Computed values

crystal & symmetry & case & method & remark & result & expt. \\
\hline
rhombohedral Ru$_{4}$GeSi$_{3}$ & R3 & +1% biaxial strain parallel to (0001) & PBEsol & - & average volume per atom 13.4 Å³/atom & - \\
cubic Al$_{2}$Mg & Fd$\bar{3}$m & +0.75% biaxial strain parallel to (001) & PBEsol & - & min. optical phonon freq. at Γ (imag. as negative) 110.8 cm^-1 & - \\
rock-salt calcium monoselenide & Fm$\bar{3}$m & uniaxial strain ∥ [110]: +1.5%, transverse dimensions constant & GW (G0W0@PBE) & - & calculated bandgap 3.72 eV & unstrained CaSe (NaCl type, Fm-3m): band gap = 3.85 eV (single crystal, 2 K, indirect, X conduction band to Γ valence band) \\
hexagonal WHfN$_{2}$ & P$\bar{6}$ & -0.75% biaxial strain parallel to (0001) & PET-OMat-S (machine-learned potential) & - & E(ε) − E(0) 2.439 meV atom⁻¹; mean in-plane normal stress in the tension-positive convention -4.555 GPa & - \\
S4 V1 W1 & P$\bar{6}$m2 & using the WMoS$_4$ cell parameters & PBE+D3(BJ) & - & total magnetic moment per atom 0.13 μB/atom & - \\
hexagonal CuEuP & P6$_{3}$/mmc & - & PET-OMat-S (machine-learned potential) & - & average volume per atom 19.5 Å³/atom & - \\
high quartz (silicon(IV) oxide) & - & - & r²SCAN & - & average volume per atom 13.7 Å³/atom & volume = 13.23 Å³/atom (diffraction) \\
monoclinic Al$_{3}$Ga$_{2}$ & C2/m & -1.2% biaxial strain parallel to (001) & PBE & - & N(E) within ~0.2 eV of E$_{F}$ 0.405 states/eV per atom; mean in-plane normal stress in the tension-positive convention -0.924 GPa & - \\
orthorhombic AlCoHo & Amm2 & - & PBE & - & a-axis lattice constant 8.405 Å; b-axis lattice constant 5.371 Å; length of lattice vector c 9.183 Å & - \\
hexagonal ReWS$_{2}$Se$_{2}$ & P$\bar{6}$m2 & - & PBEsol & - & N(E) within ~0.2 eV of E$_{F}$ 0.485 states/eV per atom & - \\
rock-salt MgS & Fm-3m & - & PET-OMat-S (machine-learned potential) & - & average volume per atom 17.8 Å³/atom & volume = 17.61 Å³/atom (diffraction) \\
trigonal BiMn$_{2}$Br & P3m1 & - & r²SCAN & - & max. atomic spin moment m$_{s}$ 4.267 Bohr magnetons & - \\
monoclinic ZnHgCd$_{3}$Te$_{5}$ & Cm & - & Stillinger-Weber (force field) & - & compression modulus 45 GPa & - \\
orthorhombic Ta$_{2}$O$_{5}$ (ditantalum pentoxide) & Pmmn & - & HSE06@PBE & - & calculated bandgap 4.01 eV & Ta2O5 (phase not stated): band gap = 4.0 eV (n-type) \\
Sn3P4 & P63/m & - & HSE06 & doubtful: the step to a band edge, which was taken from another method's bands, may not hold here & calculated bandgap 0.00 eV & - \\
LiTaO3 & R-3c & - & MACE-MPA-0 (machine-learned potential) & - & ΔH$_{f}$ -2.86 eV/atom & LiTaO3 (rhombohedral, R3c): formation enthalpy = -1416 kJ/mol (powder, 298 K, oxide melt solution calorimetry with thermochemical cycle) \\
monoclinic Al$_{4}$S$_{3}$Se$_{3}$ & P2/m & - & PBEsol+D3(BJ) & doubtful & electron effective mass 0.29 mₑ & - \\
CoPt2NiSi4 & Pm & +0.5% biaxial strain in the (001) plane & PBEsol & - & average volume per atom 13.3 Å³/atom & - \\
cubic SrHF (strontium hydride fluoride) & F$\bar{4}$3m & - & LDA & - & static dielectric constant ε$_{0}$ 7.7 & - \\
wurtzite lithium bromide & - & uniaxially strained by -1.5% along [1$\bar{1}$00] & PBEsol & without LO-TO splitting & highest phonon wavenumber at q = 0 (without LO–TO splitting) 337 cm^-1 & LiBr (Fm-3m): highest zone-centre phonon = 171 cm⁻¹ (film, 295 K, far-infrared transmission minimum) \\
gamma-brass Zn$_{8}$Au$_{5}$ & - & - & RPBE & doubtful & N(E) within ~0.4 eV of E$_{F}$ 0.197 states/eV per atom & - \\
Pb2TiSnO6 & P4mm & - & HSEsol & - & calculated bandgap 2.91 eV & - \\
InAlO3 & Cm & - & PW91 & doubtful & hole effective mass m$_{h}$* harmonically averaged over directions 2.731 mₑ & - \\
rhombohedral LuLaH$_{6}$ & R$\bar{3}$m & - & PET-OMat-S (machine-learned potential) & without LO-TO splitting & highest phonon wavenumber at q = 0 (without LO–TO splitting) 1152 cm^-1 & - \\